Within DFT (LDA), V4Mo3Ru (P4/mmm, tetragonal) is found to have an electronic density of states near the Fermi level (within about 0.2 eV) of 0.644 states/eV per atom.
Within r²SCAN+rVV10, MnNiZn2 (I4/mmm, tetragonal) (at 3 GPa) is found to have an electronic density of states near the Fermi level (within about 0.2 eV) of 0.364 states/eV per atom, a mean magnitude of the group velocity on the Fermi surface of 5.946 10⁵ m/s, an electron spin polarization in an energy window around E_F of -11.94 % and a largest atomic spin magnetic moment of 3.688 μ_B.
Within MS-B86bl, CrCo3 (Pmmn, orthorhombic) (remark: doubtful) is found to have a net magnetic moment μ of 0.38 μ_B/atom.
Cd5SnS5Te (P3m1, trigonal) (fixed Pb5SnS5Te cell) was studied in DFT-HSE06, where its calculated bandgap equals 1.22 eV.
Within DFT-PBEsol, Ti6CoPt (I4/mmm, tetragonal) ((001)-plane biaxial strain: -1%) is found to have a strain-induced change in total energy of 1.845 meV per atom and an average of the two in-plane principal stresses (tension taken as positive) of -1.961 GPa.
Within r²SCAN+D3(BJ), C3H3BrO2 (Cmc21, orthorhombic) (at 3 GPa) is found to have a directional harmonic mean hole mass ⟨1/m_h*⟩⁻¹ of 2.916 m0 and a 50th-percentile optical transition energy of 8.630 eV.
Within DFT-HSE06, YPd2Sb (Fm-3m, cubic) is found to have a calculated bandgap of 0.00 eV.
NaSr2Fe2N3 (C2/c, monoclinic) (uniaxial strain ∥ [100]: -4.5%) was studied in DFT-r2SCAN, where its longest Fe–X distance (X = first-shell neighbor) equals 1.928 Å and its average lateral strain equals 1.529 %.
K3MgZn2Sb3O12 (C2, monoclinic) was studied in PBEsol0, where its calculated minimum direct band gap equals 4.626 eV.
BaSrTiRuO6 (F-43m, cubic) was studied in AM05, where its net magnetic moment μ equals 0.19 μ_B/atom.
Sb4SSe5 (C2/m) was studied in DFT-r2SCAN, where its ΔE_f equals -0.21 eV/atom.
B2Al3P5 (R3m, rhombohedral) was studied in PET-OMat-S (machine-learned potential), where its B_0 equals 100 GPa.
MgSc3S (Cmmm) was studied in DFT-r2SCAN, where its mass per unit volume equals 2.763 g/cm^3, its average nearest-neighbour interatomic distance equals 2.635 Å, its length of lattice vector a equals 6.826 Å, its b lattice parameter equals 13.78 Å, its length of lattice vector c equals 4.886 Å and its mean S-site bond distance (CN = 6) equals 2.452 Å.
In the lab, unstrained TiCo2Al (L2_1, Fm-3m) shows a saturation moment per atom of 0.175 μB. Within r²SCAN-L, L21 TiCo2Al (uniaxial strain ∥ [001]: +3%) is found to have a net magnetic moment μ of 0.25 μ_B/atom.
RbMnTe2 (I-4m2, tetragonal) was studied in SCAN, where its electronic density of states near the Fermi level (within about 0.2 eV) equals 0.382 states/eV per atom, its mean magnitude of the group velocity on the Fermi surface equals 4.150 10⁵ m/s, its electron spin polarization in an energy window around E_F equals 99.99 % and its largest atomic spin magnetic moment equals 4.047 μ_B.
Within DFT-PBEsol, Sr4RhAg3 (R-3m, rhombohedral) is found to have a B_0 of 38 GPa.
LaAuZn (Pnma, orthorhombic) (fixed CaAuZn cell) was studied in DFT-PBEsol, where its electronic density of states near the Fermi level (within about 0.4 eV) equals 0.657 states/eV per atom.
Within GFN1-xTB (tight binding), GeSi12C (R3m, rhombohedral) ((0001)-plane biaxial strain: +1%) (remark: doubtful: the gap is so narrow that the bands may be crossed or inverted) is found to have a calculated bandgap of 0.11 eV.
Within MACE-MPA-0 (machine-learned potential), Ag3AlS4 (I-42m, tetragonal) is found to have an atomic volume of 22.5 Å3/atom.
CoTi3Cu4 (P4mm, tetragonal) (strained +5.4% in shear between [110] and [001]) was studied in DFT-r2SCAN, where its electronic density of states near the Fermi level (within about 0.2 eV) equals 0.952 states/eV per atom, its strain-induced change in total energy equals 8.675 meV per atom and its shearing stress equals 3.938 GPa.
Ti3Pt4Bi4 (I-42m, tetragonal) ((100)-plane biaxial strain: -2%) was studied in DFT-HSE06, where its calculated bandgap equals 0.80 eV.
Experiment gives Ba2BiTaO6 (R-3) a band gap of 3.2 eV (film, 40 nm, optical absorption). Within mTASK, Ba2BiTaO6 (R-3, rhombohedral) (strained +3.6% in shear between [1-100] and [0001]) is found to have a calculated bandgap of 3.51 eV.
Within MACE-MPA-0 (machine-learned potential), Hf2GaN (R-3m, rhombohedral) is found to have a ΔE_f of -1.11 eV/atom.
CsAuSe2 (P4/mbm, tetragonal) (at 1 GPa) was studied in DFT-PBEsol, where its directional harmonic mean hole mass ⟨1/m_h*⟩⁻¹ equals 0.872 m0.
Pb4HgTe5 (I4/mmm, tetragonal) ((001)-plane biaxial strain: -2%) was studied in PET-MAD-S 1.6 (machine-learned potential), where its strain-induced change in total energy equals 9.478 meV per atom and its average of the two in-plane principal stresses (tension taken as positive) equals -2.360 GPa.
Within DFT-PBEsol, Pt3Ag2Cu2 (C2/m, monoclinic) is found to have an electronic density of states near the Fermi level (within about 0.2 eV) of 0.603 states/eV per atom.
TiNi6Ga (P4/mmm) (+3.6% shear strain between [100] and [001]) was studied in HSE12s, where its calculated bandgap equals 0.00 eV.
Within DFT (LDA), RhPtNiGa (F-43m, cubic) ((110)-plane biaxial strain: +2.25%) is found to have an electronic density of states near the Fermi level (within about 0.2 eV) of 1.222 states/eV per atom, a mean magnitude of the group velocity on the Fermi surface of 1.848 10⁵ m/s, an electron spin polarization in an energy window around E_F of -51.53 %, a largest atomic spin magnetic moment of 0.498 μ_B, a spin-orbit-induced magnetic anisotropy energy (positive for an easy axis) of 0.015 meV per atom and a magnetocrystalline anisotropy constant K (K > 0 for an easy axis) of 0.185 MJ/m³.
In the lab, La4Ti3O12 (R-3) shows a volume of 12.33 Å³/atom (diffraction). Within DFT-r2SCAN, La4Ti3O12 (R-3, rhombohedral) is found to have an atomic volume of 12.3 Å3/atom.
Ti4AsSb2Bi (P2/m, monoclinic) was studied in DFT-PBEsol, where its electronic density of states near the Fermi level (within about 0.2 eV) equals 0.661 states/eV per atom.
USn (R-3m, rhombohedral) was studied in SOGGA, where its lowest ω_opt(Γ) (< 0 if imaginary) equals 64.68 cm-1.
Rb2PbTe2 (Ibam, orthorhombic) was studied in DFT-PBEsol, where its atomic volume equals 45.5 Å3/atom.